orthorhombic CrNb3B7 (Cmcm, no. 63) by DFT (r2SCAN) -> distance between nearest boron atoms 1.71 Å, nearest-neighbour Cr–B distance 2.16 Å, nearest-neighbour Nb–B distance 2.38 Å
monoclinic SnCr2Tl2Se6 (C2/m, no. 12) by r2SCAN+rVV10 -> calculated minimum direct band gap 0.72 eV, calculated band gap in the presence of spin-orbit coupling 0.47 eV
triclinic NaSn(C2O4)F·H2O (P-1, no. 2) by r2SCAN+rVV10 -> volume 12.1 A^3/atom [measured: volume = 12.86 Å³/atom (300 K, diffraction)]
cubic PbHgCaSr (F-43m, no. 216) by DFT (r2SCAN) -> n-type DOS effective mass 1.6 m_0, CB effective density of states at 300 K 4.9e+19 per cm³, energy offset of the second conduction band from the first 0.04 eV, effective mass of holes 0.16 m_0, hole DOS mass mdh 2.5 m_0, hole effective density of states (Nv) at 300 K 1e+20 per cm³
α-VTeO4 by r2SCAN+U+rVV10 -> Weiss constant θ 17 K
HfMo2 (Fd-3m) by DFT (r2SCAN) -> plasma frequency ωp 5.13 eV, √⟨v_F²⟩ 6.14 ×10⁵ m/s, λ × ρ0 12.1 ×10⁻¹⁶ Ω m²
NbS2 (R-3m) by r2SCAN+rVV10 -> reflectance at a wavelength of 450 nm 19 %, reflectance at a wavelength of 550 nm 35 %, reflectance at a wavelength of 633 nm 46 %, reflectance at a wavelength of 650 nm 47 %
orthorhombic CuYCaSi3 (Fmmm, no. 69) by DFT (r2SCAN) -> colour parameter L* 75, a* coordinate in CIELAB color space -6, b* (CIELAB color) 8, C* value in CIELAB color space 10
FePt5Cu2 (I4/mmm) by DFT (r2SCAN) -> B0 230 GPa
trigonal Cr2MnSrO8 (P-3m1, no. 164) by r2SCAN+U -> electron eff. mass (ab plane) 2.5 m_0, conduction-band effective mass along c 4.5 m_0
tetragonal SnIrRhHf (I-4m2, no. 119), Sn-119 Moessbauer spectrometry by DFT (r2SCAN) -> Sn Mössbauer isomer shift with respect to CaSnO3 or SnO2 1.28 mm/s, electric quadrupole splitting at the tin nucleus -0.43 mm/s, Vzz at the Sn nucleus 5.14 ×10²¹ V/m², asymmetry parameter η of the Sn EFG tensor 0.00
hexagonal Zn3Ru2La (P6/mmm, no. 191) by DFT (r2SCAN) -> unscreened free-carrier plasma energy ħω_p 4.05 eV, smallest eigenvalue of the unscreened plasma frequency tensor 2.86 eV, energy of the lowest-lying plasmon 6.19 eV, negative of the ratio of the real to the imaginary part of the permittivity at 633 nm 0.66, solar-weighted absorptance of an optically thick sample 32 %, T_vis of a 10 nm film 26 %
K2Zn4Mn2Si4O15 (Imm2) by r2SCAN+U -> energy separation to the next valence band of the same spin 0.00 eV
monoclinic C14H12N2O2 (Pc, no. 7) by r2SCAN+rVV10 -> 2p orbital population per N atom (occupied states) 3.5, N 2p-band center vs. VBM (occupied states) -3.81 eV
orthorhombic Li2GeSeS2 (Cmc2_1, no. 36) by DFT (r2SCAN) -> r2SCAN band gap before spin-orbit correction 2.59 eV
monoclinic GaTl3Na2Br6 (C2/m, no. 12) by r2SCAN+rVV10 -> formation energy -1.13 eV/atom
tetragonal VPaFe2O8 (I-4m2, no. 119) by r2SCAN+U -> electron eff. mass (ab plane) 14 m_0, conduction-band effective mass along c 5.7 m_0
Pd6SnAs (P4/mmm) by DFT (r2SCAN) -> ε″ (interband, 3 eV) 13, ε″ (interband, 5 eV) 6.4
monoclinic LaNaSiS4 (P2_1, no. 4) by hybrid DFT (HSE06) -> calculated band-gap energy 3.72 eV
monoclinic Ga8Ag2Rh (C2/m, no. 12) by DFT (r2SCAN) -> Rh 4d PDOS at EF (states/eV/Rh atom) 0.30, Ag 4d PDOS at EF (states/eV/Ag atom) 0.060, Ga 4s PDOS at EF (states/eV/Ga atom) 0.067, Ga 4p PDOS at EF (states/eV/Ga atom) 0.22
monoclinic PuCa3N4 (P2/c, no. 13) by hybrid DFT (HSE06) -> calculated band-gap energy 1.77 eV
BaSc4Al5 (P4/mmm) by DFT (r2SCAN) -> colour parameter L* 81, a* coordinate in CIELAB color space 0.00, b* (CIELAB color) 2, C* value in CIELAB color space 2
tetragonal MnCeO4 (I-4m2, no. 119) by r2SCAN+U -> calculated band-gap energy 0.00 eV
YMoB3 (P21/m) by DFT (r2SCAN) -> colour parameter L* 75, a* coordinate in CIELAB color space -2, b* (CIELAB color) 6, C* value in CIELAB color space 6
Ca2AgZn (P21/m) by DFT (r2SCAN) -> C46 -1.5 GPa
cubic RhCo3 (Pm-3m, no. 221) by hybrid DFT (HSE06) -> calculated band-gap energy 0.00 eV
triclinic C9H8ClN9O6 (P-1, no. 2) by r2SCAN+rVV10 -> mean net atomic charge of C from Bader analysis 0.50 e, mean net atomic charge of H from Bader analysis 0.34 e, mean net atomic charge of O from Bader analysis -0.47 e, mean net atomic charge of N from Bader analysis -0.41 e, mean net atomic charge of Cl from Bader analysis -0.76 e
monoclinic U3CrLi4S8 (C2/m, no. 12) by DFT (r2SCAN) -> Cr 3d PDOS at EF (states/eV/Cr atom) 0.053, U 6d PDOS at EF (states/eV/U atom) 0.16, U 5f PDOS at EF (states/eV/U atom) 0.68, S 3p PDOS at EF (states/eV/S atom) 0.048
C18H8CuF4N2O4 (P-1) by r2SCAN+rVV10 -> shear modulus 5.2 GPa, Young's modulus E 14.2 GPa, Poisson's ratio ν 0.37, crystal density 2.03 g cm⁻³, bulk modulus 15.0 GPa, universal elastic anisotropy (AU) 6.2
Cr3Ir5 (I4/mmm) by DFT (r2SCAN) -> resistivity–mean free path product along the worst axis 23.7 ×10⁻¹⁶ Ω m²
CsSrVSe4 (P21/m) by r2SCAN+rVV10 -> avg. Bader vol. (Cs) 38.5 Å3, avg. Bader vol. (Sr) 19.6 Å3, avg. Bader vol. (V) 10.5 Å3, avg. Bader vol. (Se) 38.0 Å3
trigonal ZnYNaCl6 (P-31c, no. 163) by r2SCAN + spin-orbit coupling -> valence-band spin splitting 0.00 meV, k-linear spin-splitting coefficient of the valence band 0.00 eV Å, CB spin splitting 0.00 meV, coefficient α of the linear-in-k spin splitting in the conduction band 0.00 eV Å